[r2SCAN] Fe6Co2MnNi in P4mm, tetragonal, P4mm-ordered, unlike-pair fraction 14%: net magnetic moment μ = 2.5 Bohr magnetons per atom
[BEEF-vdW] CeCdPO in R-3m, on the lattice of CeZnPO: net magnetic moment μ = 0.2 Bohr magnetons per atom
[PBEsol] MnCo2Ge in Fm-3m, cubic, under biaxial strain of +1.6% in the (001) plane, other dimensions fixed: net magnetic moment μ = 1.3 Bohr magnetons per atom [expt.: unstrained MnCo2Ge (Fm-3m): saturation moment per atom 1.278 μB (saturation magnetisation)]
[PBEsol] RuIr4Ni5 in P3m1, trigonal: net magnetic moment μ = 0.2 Bohr magnetons per atom
[mBEEF] Co2Fe3Sn3 in Pmmm, orthorhombic: net magnetic moment μ = 1.1 Bohr magnetons per atom
[PBEsol+SOC] CoNi5 in P-62m, hexagonal, biaxially strained by -2% in the (0001) plane: net magnetic moment μ = 0.8 Bohr magnetons per atom
[r2SCAN] TaMoIr2Co4 in Cmmm, +0.75% uniaxial strain along [001]: net magnetic moment μ = 0.3 Bohr magnetons per atom
[optB88-vdW] V5Te4 in I4/m, tetragonal, +2.25% shear deformation between [001] and [110]: net magnetic moment μ = 0.1 Bohr magnetons per atom
[SCAN] VMo2S4 in C2/m, monoclinic: net magnetic moment μ = 0.4 Bohr magnetons per atom
[PBEsol] MnHg3Se4 in P-43m: net magnetic moment μ = 0.6 Bohr magnetons per atom
[PBEsol] BaYMn4P4 in P4/mmm, tetragonal, P = 4.5 GPa: net magnetic moment μ = 0.5 Bohr magnetons per atom
[PBEsol] Mn3MoO6 in R-3, rhombohedral: net magnetic moment μ = 1.2 Bohr magnetons per atom
[PBEsol] Rh3Ni2 in R-3m: net magnetic moment μ = 0.3 Bohr magnetons per atom
[HSE06] La2MnFeO6 in R-3, rhombohedral: net magnetic moment μ = 0.7 Bohr magnetons per atom
[r2SCAN] Pt2PdNi3 in P3m1: net magnetic moment μ = 0.6 Bohr magnetons per atom
[mBEEF] FeMnSe3 in P21/m, monoclinic: net magnetic moment μ = 1.0 Bohr magnetons per atom
[r2SCAN] Nb3Fe2Cu in P4/mmm, tetragonal, at the lattice parameters of Hf3Fe2Cu: net magnetic moment μ = 0.5 Bohr magnetons per atom
[r2SCAN] Ce2Rh3Al in R-3m, rhombohedral, at the lattice parameters of La2Rh3Al: net magnetic moment μ = 0.3 Bohr magnetons per atom
[PBEsol] RhAgP2O8 in C2/m, +2% biaxial strain in the (001) plane: net magnetic moment μ = 0.0 Bohr magnetons per atom
[PBEsol] Ba4TiRu3O12 in R-3m, rhombohedral: net magnetic moment μ = 0.1 Bohr magnetons per atom
[rev-vdW-DF2] Mn3Ge in Pm-3n, cubic, at the lattice parameters of Mo3Ge: net magnetic moment μ = 2.4 Bohr magnetons per atom [expt.: unstrained Mn3Ge (D0_22, I4/mmm): saturation moment per atom 0.23 μB (298 K, composition Mn3.4Ge)]
[PBEsol+SOC] Sc5Co4Sb in P4/mmm, tetragonal, spin-polarized, FM: net magnetic moment μ = 0.0 Bohr magnetons per atom
[TASK] CrPt2Cd in P4/mmm: net magnetic moment μ = 0.0 Bohr magnetons per atom
[PBEsol] Co4IrRhSi2 in P-4m2, tetragonal: net magnetic moment μ = 0.7 Bohr magnetons per atom